Computed values

PBEsol+DMFT predicts that monoclinic ordered NbAs₀.₅P₀.₅ (Pc, #7) has a calculated band gap Eg of 0.0 eV.

optB88-vdW gives hexagonal RhPt (P-6m2, #187) a D(E) averaged from about 0.2 eV below to about 0.2 eV above EF of 2.214 states/eV per atom and a mean carrier speed at the Fermi energy of 2.829 10⁵ m/s.

HISS gives monoclinic Ga₂InBN₄ (Pm, #6) an atomic volume of 11 A^3/atom.

PBEsol predicts that rhombohedral ScCsO₂ (R-3m, #166) has a static dielectric constant κ of 26.

r2SCAN predicts that monoclinic CsClF₂ (C2/m, #12) has a Debye temperature derived from elastic moduli of 107.7 K.

PBEsol predicts that orthorhombic WTa₂N₃ (Amm2, #38) has an atomic volume of 10 A^3/atom.

r2SCAN gives Sr2IrZnC (P4/mmm) a ΔEf of -0.3 eV atom⁻¹.

optB88-vdW gives WMo2 (P-1) (+1.5% biaxial strain in the (010) plane) a D(E) averaged from about 0.2 eV below to about 0.2 eV above EF of 0.609 states/eV per atom.

SevenNet-l3i5+D3(BJ) (machine-learned potential) gives HfS2 (R-3m) (+1% uniaxial strain along [0001], other dimensions held) a strain energy Es of 0.345 meV per atom and a uniaxial stress σ (positive in tension) of 0.490 GPa.

r2SCAN predicts that Ti3Co2Ir3 (P-62m) (-3.6% uniaxial strain along [0001], other dimensions held) has a min. optical phonon freq. at Γ (imag. as negative) of 88.82 cm-1.

r2SCAN predicts that trigonal ZrSi₄C₅ (P3m1, #156) (remark: doubtful) has a static dielectric constant κ of 14.

r2SCAN gives hexagonal Ga₂Mn (P6/mmm, #191) a calculated density of 6.798 g/cm3, a mean nearest-neighbour distance of 2.606 Å, a cell parameter a of 4.270 Å and an average Ga-site bond length (3 nearest neighbors) of 2.465 Å.

r2SCAN predicts that rhombohedral TaZr₃C₂N₂ (R-3m, #166) has a D(E) averaged from about 0.2 eV below to about 0.2 eV above EF of 0.295 states/eV per atom.

PBEsol+D3 gives MgAl2Te4 (R-3m) an atomic volume of 30 A^3/atom.

r2SCAN gives rhombohedral C₃Si₅Ge₈ (R3m, #160) a D(E) averaged from about 0.4 eV below to about 0.4 eV above EF of 0.064 states/eV per atom.

PBEsol gives orthorhombic Al₃As₂N (Cmc2₁, #36) a static dielectric constant κ of 13.

HSE12s predicts that tetragonal BeMgGe₂As₄ (I-4, #82) has a calculated band gap Eg of 1.3 eV.

HSE06 gives rock-salt gallium nitride (Fm-3m, #225) (remark: without LO-TO splitting) a top zone-centre optical mode of 257 cm-1. Measurements on GaN (F-43m) find a highest zone-centre phonon of 552 cm⁻¹.

rev-vdW-DF2 gives trigonal platinum ditelluride (P-3m1, #164) (-1.6% biaxial strain in the (0001) plane) (remark: without LO-TO splitting) a top zone-centre optical mode of 171 cm-1.

r2SCAN+rVV10+SOC predicts that hexagonal InZnV₄N₂ (P-6m2, #187) has a calculated band gap Eg of 0.0 eV.

HSE06+D3 gives monoclinic AgBS₂ (C2/c, #15) (-1% biaxial strain in the (001) plane) a calculated direct gap Eg,dir of 3.048 eV, a strain energy Es of 1.219 meV per atom and a mean in-plane stress (negative in compression) of -0.913 GPa.

r2SCAN predicts that CoCuAl2 (P4/mmm) has an atomic volume of 12 A^3/atom.

Stillinger-Weber (force field) predicts that Cd3Zn2S4Se (R3m) (remark: without LO-TO splitting) has a top zone-centre optical mode of 444 cm-1.

AM05 predicts that hexagonal Cd₅Au (P-62m, #189) (on the lattice of AuAg5) has a D(E) averaged from about 0.2 eV below to about 0.2 eV above EF of 0.235 states/eV per atom.

LDA gives orthorhombic Ca₄Ba₃O₇ (Immm, #71) (remark: doubtful: it includes the strain energy of another functional's geometry) a ΔEf of -3.0 eV atom⁻¹.

HSE06 gives tetragonal CrTi₄ (I4/m, #87) (-1.5% biaxial strain in the (001) plane) a min. optical phonon freq. at Γ (imag. as negative) of 59.92 cm-1.

r2SCAN predicts that hexagonal Al₃Ni₂Y (P6/mmm, #191) has a min. optical phonon freq. at Γ (imag. as negative) of 139.0 cm-1.

HISS predicts that rhombohedral Al₄InN₂As₃ (R3m, #160) has a calculated band gap Eg of 0.0 eV.

PBEsol gives triclinic CaBa₂B₂Se₄O₂ (P-1, #2) (remark: doubtful) a hole eff. mass (directional harmonic avg.) of 1.728 m_e.

rev-vdW-DF2 predicts that tetragonal iridium disulfide (P4₂/mnm, #136) has a min. optical phonon freq. at Γ (imag. as negative) of -113.4 cm-1.

HSE06 gives AlO (I4/mmm) a calculated band gap Eg of 3.7 eV.

HISS gives Cu3O (P-31m) (at 3 GPa) (remark: without LO-TO splitting) a top zone-centre optical mode of 475 cm-1.